When TiWCo₆ (P4/mmm) (+2.25% biaxial strain in the (001) plane) is calculated with DFT-PBE (remark: doubtful), the energy relative to the unstrained cell is 13.00 meV/atom. We ran GFN1-xTB (tight binding) on Ga₂AlPAs₂ (Pm) (+2% biaxial strain in the (001) plane) and found that its volume is 23.4 Å³/atom. When Si₂CGe (Pmm2) is calculated with DFT-r2SCAN (remark: without LO-TO splitting), the highest zone-center phonon is 610 cm-1. We ran PET-OMAD-S (machine-learned potential) on GaTe (F4̄3m) (remark: doubtful: it includes the strain energy of another functional's geometry) and found that its formation energy is 0.00 eV/atom. Measurements on GaTe (C2/m) find a formation enthalpy of -78.8 kJ/mol (298 K, calorimetry). We ran DFT-PBE on ScTaB₄ (Pmmm) (-1% biaxial strain in the (001) plane) and found that its volume is 9.3 Å³/atom. We ran DFT-HSE06 on a two-dimensional crystal of WSe₂ (on the lattice of WS2) and found that its computed smallest direct gap is 2.804 eV. When SiSn (P6₃mc) is calculated with DFT-PBE, the volume is 27.8 Å³/atom. When PbWO₅ (Pm) (on the lattice of HfWO5) is calculated with PBE0, the computed smallest direct gap is 3.720 eV. We ran DFT-r2SCAN on NaNiZrO₄ (Imma) and found that its largest spin moment on one atom is 0.990 μB. When WVMo₂Te₈ (P3m1) is calculated with rev-vdW-DF2, the density is 7.910 g/cm³, the mean distance to the nearest neighbour is 2.725 Å, the lattice constant a is 3.546 Å, the lattice constant c is 27.91 Å and the mean distance from the V site to its 6 nearest neighbours is 2.695 Å. We ran MACE-MPA-0 (machine-learned potential) on Co₂Cu₃ (R3̄m) (-1.5% biaxial strain in the (0001) plane) and found that its energy relative to the unstrained cell is 6.461 meV/atom and its mean in-plane stress, positive in tension is -6.252 GPa. When Sb2S3 (R-3m) (-1.2% biaxial strain in the (0001) plane) is calculated with r2SCAN+D3(BJ), the energy relative to the unstrained cell is 2.628 meV/atom and the mean in-plane stress, positive in tension is -1.446 GPa. We ran PET-OMAD-S (machine-learned potential) on a two-dimensional crystal of PdTa₂S₄Se₂ (+0.5% biaxial strain in its plane) and found that its energy relative to the unstrained cell is 0.536 meV/atom and its mean in-plane stress, positive in tension is 0.511 N/m. We ran DFT-PBE on a sheet of WVSSe3 (on the lattice of WMoSSe3) (remark: doubtful) and found that its work function is 5.21 eV. We ran TPSS on Ni5Ge3 (C2/c) and found that its density of states within about 0.4 eV of the Fermi level is 0.532 states/eV per atom. We ran DFT-PBE on In₅AlPSb₅ (Cm) and found that its volume is 33.8 Å³/atom. When monoclinic Li₂SO₄ (-1.5% uniaxial strain along [010]) is calculated with DFT-r2SCAN (remark: doubtful), the hole mass (harmonic mean over directions) is 6.092 m_e. When MoReSn₂S₈ (Pmm2) (+1% uniaxial strain along [001]) is calculated with DFT (LDA), the density of states within about 0.4 eV of the Fermi level is 0.362 states/eV per atom. When W3Ni (Pm-3m) is calculated with EAM (force field), the lowest optical phonon at the zone centre (negative if imaginary) is 108.4 cm⁻¹. We ran PET-OMat-S (machine-learned potential) on Zn2SSe (P3m1) (-2.25% uniaxial strain along [0001]) and found that its volume is 21.6 Å³/atom. When BiAs (P63mc) is calculated with DFT-PBEsol, the volume is 33.5 Å³/atom. When W3MoO12 (I4mm) is calculated with RPBE, the formation energy is -2.00 eV/atom. When a two-dimensional crystal of PtS₂ is calculated with DFT (LDA), the electron affinity is 4.76 eV. When a two-dimensional crystal of ReSTe is calculated with DFT-PBEsol, the density of states within about 0.2 eV of the Fermi level is 0.785 states/eV per atom and the mean in-plane Young's modulus of the sheet is 97.54 N/m. We ran SevenNet-l3i5 (machine-learned potential) on Sr₂AlBiO₆ (P4/mmm) and found that its bulk modulus is 125 GPa. When a two-dimensional crystal of PdTaNbS₆ is calculated with DFT-PBEsol, the computed band gap is 0.00 eV. We ran LDA+U on pyrolusite (MnO₂) (-1.5% biaxial strain in the (001) plane) and found that its magnetic moment is 0.00 μB/atom. We ran r2SCAN+rVV10 on LiAlI₄ (P4̄m2) and found that its volume is 33.9 Å³/atom. We ran DFT-PBE on Pd (Fm-3m) and found that its density of states within about 0.2 eV of the Fermi level is 2.246 states/eV per atom, its mean Fermi velocity is 2.769 10⁵ m/s, its shear modulus (Hill average) is 47.23 GPa, its Young's modulus (Hill average) is 129.5 GPa, its elastic constant C11 is 202.7 GPa and its elastic constant C12 is 150.0 GPa. Measurements on it find a shear modulus of 50 GPa (fcc, 298 K, annealed), a Young's modulus of 123 GPa (polycrystal, 293 K), a C11 of 227.1 GPa (fcc, 298 K) and a C12 of 176.1 GPa (0 K, adiabatic). When A15 Mo3Si (Pm-3n) is calculated with DFT-PBEsol, the volume is 14.4 Å³/atom. When it is measured, the volume is 14.58 Å³/atom (diffraction). When WS₃ (P4/nmm) is calculated with GFN1-xTB (tight binding) (remark: doubtful: it relaxed to a cell whose proportions differ from the given one's by over 8%), the volume is 26.8 Å³/atom. We ran DFT-PBE on Au₂In₅ (I4/mmm) (at 8 GPa) and found that its lattice constant a is 3.242 Å, its lattice constant c is 28.30 Å, its density is 10.81 g/cm³ and its mean distance to the nearest neighbour is 3.015 Å.